WCl5 (C2/m): theory against experiment

### Formation energy
| source | value | notes |
|---|---|---|
| r2SCAN+U+rVV10 | -0.957 eV/atom | calculated |
| lab | -513 kJ/mol, or -0.886 eV per atom | formation enthalpy, at 298 K |

### Density
| source | value | notes |
|---|---|---|
| r2SCAN+U+rVV10 | 3.93 g/cm³ | calculated |
| lab | 3.875 g/cm³ | 298 K |
| lab | 3.88 g/cm³ | 298 K |